- ordered Hg0.5Zn0.5Se0.5S0.5 in #160, superlattice with a 2 + 2 repeat: DFT-PBE volume 25.2 Å³/atom
- MgCdHgTe3 in #44: PET-OMAD-S (machine-learned potential) volume 34.1 Å³/atom
- ordered In0.25Ga0.5Al0.25P in #6: GFN1-xTB (tight binding) volume 22.9 Å³/atom
- ordered Hf0.5Zr0.5WC in #156, superlattice with a 2 + 2 repeat: PET-MAD-S 1.6 (machine-learned potential) volume 14.1 Å³/atom
- WMoS2Te2 in P3m1: rev-vdW-DF2 volume 21.2 Å³/atom
- In3AlPNSb2 in #25, superlattice with a 1 + 1 repeat: DFT-PBEsol volume 24.6 Å³/atom
- WGeSi in Cmmm: DFT-PBEsol volume 14.4 Å³/atom
- ordered Zn2PI0.5Br0.5 in #156, superlattice with a 1 + 1 repeat: DFT (LDA) volume 22.7 Å³/atom
- ordered Al0.25In0.25Ga0.5As in #115, superlattice with a 1 + 1 repeat: DFT-PBEsol volume 24.1 Å³/atom
- NiFe2Co in #187: DFT-PBE volume 11.4 Å³/atom
- NiCuIn in #156: PW91 volume 15.5 Å³/atom
- Li2F in P-3m1: AM05 volume 12.3 Å³/atom
- Ag2CoSn in #6: PET-OMat-S (machine-learned potential) volume 17.4 Å³/atom
- ZnGeAsP in #81, superlattice with a 2 + 2 repeat: CHGNet 0.3.0 (machine-learned potential) volume 22.1 Å³/atom
- ScInGa2O6 in #164, superlattice with a 1 + 1 repeat: WC volume 11.5 Å³/atom
- MgHg2Se3 in #5: DFT-PBEsol volume 24.3 Å³/atom
- face-centered cubic lanthanum: PBE+D3 volume 34.7 Å³/atom [measured: volume 37.13 Å³/atom (diffraction)]
- PbSnSSe in #123: DFT (LDA) volume 25.3 Å³/atom
- La4BiSbO4 in #123, superlattice with a 1 + 1 repeat: DFT (r2SCAN) volume 23.3 Å³/atom
- calcium hydride in #225: PBE+D3(BJ) volume 12.8 Å³/atom [measured: CaH2 (Pnma): volume 11.98 Å³/atom (diffraction)]
- ScTlSe2 in #166: DFT-PBE volume 26.6 Å³/atom
- ordered Zr0.5Ti0.5Si0.5Ge0.5 in #6, superlattice with a 1 + 1 repeat: DFT-PBE volume 17.0 Å³/atom
- ordered W0.5Mo0.5SeS in #187, superlattice with a 2 + 2 repeat: GFN1-xTB (tight binding) (remark: doubtful: it relaxed to a cell whose proportions differ from the given one's by over 8%) volume 18.2 Å³/atom
- Zn2SeTe in P-4m2: PET-OMat-S (machine-learned potential) volume 26.5 Å³/atom
- PdNiTe2Se2 in P2, 2 + 2 superlattice: PET-OMat-S (machine-learned potential) volume 22.0 Å³/atom
- HfZr2MoN4 in #8: MACE-MPA-0 (machine-learned potential) volume 11.9 Å³/atom
- NbWGe2Si2 in #65: PET-OMat-S (machine-learned potential) volume 15.1 Å³/atom
- NaAgCl2 in #129, superlattice with a 4 + 4 repeat: DFT (r2SCAN) volume 21.5 Å³/atom
- LiCuSb in P63mc: SevenNet-0 (machine-learned potential) (remark: doubtful: it relaxed to a cell whose proportions differ from the given one's by over 8%) volume 18.4 Å³/atom
- TiCoPtAl in Pmmm: DFT-PBEsol volume 13.5 Å³/atom
- rutile HfO2 in P42/mnm: DFT-PBE volume 12.5 Å³/atom [measured: HfO2 (P21/c): volume 11.53 Å³/atom (diffraction)]
- In3NPSb in #156: PET-OMat-S (machine-learned potential) volume 25.5 Å³/atom